At the r2SCAN+rVV10 level, C₂₈H₂₂N₄O₂ (space group P1̄, triclinic) shows a calculated E_gap of 2.69 eV. According to DFT-HSE06, NpBa₂Li₂S₅ (space group C2/m, monoclinic) has a calculated E_gap of 2.66 eV. At the DFT-HSE06 level, ZnY₆S₄ (space group Cmcm, orthorhombic) shows a calculated E_gap of 0.00 eV. At the DFT-HSE06 level, Rb2NaMnBr6 (space group Fm-3m) shows a calculated E_gap of 0.00 eV. At the DFT-HSE06 level, Os₂KO₈ (space group P1̄, triclinic) shows a calculated E_gap of 0.00 eV. According to DFT-HSE06, CdYbBaSb₂ (space group Cmc2₁, orthorhombic) has a calculated E_gap of 0.39 eV. At the DFT-HSE06 level, MnLaSrO₄ (space group Cmcm, orthorhombic) shows a calculated E_gap of 0.00 eV. According to DFT-HSE06, PdTiTe4 (space group P2/m) has a calculated E_gap of 0.00 eV. Experimentally, NaAuI4O12 (P1) has a band gap of 2.6 eV. At the DFT-r2SCAN level, NaAuI₄O₁₂ (space group P2₁/c, monoclinic) shows a calculated E_gap of 2.48 eV. At the DFT-HSE06 level, TaLaRa₂O₆ (space group C2/m, monoclinic) shows a calculated E_gap of 4.99 eV. At the DFT-r2SCAN level, Pd₂CoFeP₂ (space group P4̄m2, tetragonal) shows a calculated E_gap of 0.00 eV. At the DFT-HSE06 level, AuRbBr₂Cl (space group C2/m, monoclinic) shows a calculated E_gap of 0.69 eV. According to DFT-r2SCAN, Ni₂Mg₃Y₃ (space group C2/m, monoclinic) has a calculated E_gap of 0.00 eV. At the DFT-HSE06 level, MoSrF₅ (space group C2/c, monoclinic) shows a calculated E_gap of 4.08 eV. At the DFT-HSE06 level, Re₂SrBa₃N₆ (space group P3̄m1, trigonal) shows a calculated E_gap of 3.08 eV. At the DFT-HSE06 level, In₃AgAs₂S₂ (space group P4̄m2, tetragonal) shows a calculated E_gap of 0.68 eV. According to DFT-HSE06, Cs2CuAuH6 (space group I4/mmm) has a calculated E_gap of 3.02 eV. At the DFT-HSE06 level, Ir₂Se₂BrCl (space group Pmm2, orthorhombic) shows a calculated E_gap of 0.69 eV. At the r2SCAN+U level, Ni₂PbTl₂O₆ (space group C2/m, monoclinic) shows a calculated E_gap of 0.00 eV. At the DFT-HSE06 level, Na2MnNpTe4 (space group P2/m) shows a calculated E_gap of 0.00 eV. At the r2SCAN+U level, RhCrZnO₄ (space group Imma, orthorhombic) shows a calculated E_gap of 1.49 eV. According to DFT-HSE06, Ag₂SbTe₂Se (space group Cmc2₁, orthorhombic) has a calculated E_gap of 0.00 eV. According to r2SCAN+rVV10, Cs2LiInP2 (space group Ibam) has a calculated E_gap of 1.46 eV. At the DFT-HSE06 level, Mn₂CoS₄ (space group Fd3̄m, cubic) shows a calculated E_gap of 0.00 eV. According to GW (G₀W₀@r2SCAN), NiZnF₄ (space group Cmmm, orthorhombic) has a calculated E_gap of 6.91 eV. According to DFT-HSE06, AlCd₂AgTe₄ (space group I4̄2m, tetragonal) has a calculated E_gap of 1.83 eV. According to DFT-HSE06, PuBiCeO₂ (space group I4mm, tetragonal) has a calculated E_gap of 0.00 eV. According to DFT-HSE06, InRbP₂O₇ (space group P2₁/c, monoclinic) has a calculated E_gap of 6.01 eV. According to r2SCAN+rVV10, Rb₃As (space group P6₃/mmc, hexagonal) has a calculated E_gap of 0.14 eV. At the DFT-HSE06 level, SnTiHfC (space group P6₃mc, hexagonal) shows a calculated E_gap of 0.00 eV. At the DFT-HSE06 level, MnSbS₂Br (space group C2/m, monoclinic) shows a calculated E_gap of 2.26 eV. At the DFT-r2SCAN level, Pd₇Ca₃Si₄ (space group C2/m, monoclinic) shows a calculated E_gap of 0.00 eV.